First-principles data

## tetragonal cesium superoxide
LDA results
volume: 20.8 Å³/atom
observed: volume 24.55 Å³/atom (diffraction)

## aluminum oxide (R3m, No. 160), -0.75% (0001) biaxial strain
GGA-PBEsol results
volume: 9.0 Å³/atom
observed: unstrained Al2O3 (R-3c): volume 8.53 Å³/atom (diffraction)